DFT results

compound; space group; case; theory; result; experiment
orthorhombic La3Ni2O7; No. 63; -; r²SCAN; volume 12.6 Å³ per atom; volume = 12.56 Å³/atom (diffraction)
Hf4C3N (01-18); No. 166; -; r²SCAN; surface energy 1.81 J/m²; -
ScCdIn2 (100); No. 123; -; r2SCAN+rVV10; surface energy 1.19 J/m²; -
CaCrF5; No. 15; -; r2SCANh; calculated band gap 4.47 eV; -
RbScO2; No. 194; -; r²SCAN; "density 4.61 g/cm³; energy above competing phases -27 meV/atom; cohesive energy 5.55 eV/atom"; -
LiMnO4·3H2O (10-10); No. 186; NM calculation; r2SCAN+rVV10; ionization potential 8.10 eV; -
Bi2SeS2; Pnma; -; r2SCAN+rVV10; bulk modulus 36 GPa; -
Nb4Mo3Ru; No. 47; -; derived from VASP (r2SCAN) and from the RPA on formation and cohesion (on r2SCAN's orbitals); excess of the RPA's formation energy over the functional's 0.002 eV per atom; -
NaBeAsO4 (100); No. 82; -; r²SCAN; surface energy 0.79 J/m²; -
Ba3In(BO3)3; No. 148; -; r²SCAN; calculated band gap 4.36 eV; -
Ta2V2C3; C2/m; (101) surface; r²SCAN; surface energy 2.32 J/m²; -
RbCdGeAs2; P-1; -; DD-RSH-CAM with spin-orbit coupling; calculated excess of the least direct gap over the band gap by DD-RSH-CAM 0.10 eV; -